r2SCAN predicts that orthorhombic Ba₂YMn₄O₈ [Cmmm, no. 65] has a magnetic moment of 1.19 μB per atom.

PBE+U predicts that orthorhombic RbFeAsO₄ [Pna2₁, no. 33] has a magnetic moment of 0.57 μB per atom.

r2SCAN gives PtCo3Si4 [Amm2] (+1.5% biaxial strain in the (010) plane) a magnetic moment of 0.24 μB per atom.

PBEsol predicts that trigonal Ge₂V₂Te₅ [P3̄m1, no. 164] (P-3m1 order with 29% unlike pairs) has a magnetic moment of 0.46 μB per atom.

mBJ predicts that rhombohedral Mn₃TeO₆ [R3̄, no. 148] (+2% biaxial strain in the (0001) plane) (remark: not the ground state) has a magnetic moment of 1.50 μB per atom.

PBEsol predicts that monoclinic Li₃SbNi₂O₆ [C2/c, no. 15] has a magnetic moment of 0.33 μB per atom.

LAK predicts that tetragonal MgMnGe [P4/nmm, no. 129] has a magnetic moment of 1.10 μB per atom.

PBEsol gives cubic GdPt₂ [Fd3̄m, no. 227] a magnetic moment of 0.00 μB per atom. As measured, it has a net moment of 2.33 μB/atom (roughly, by magnetic measurements).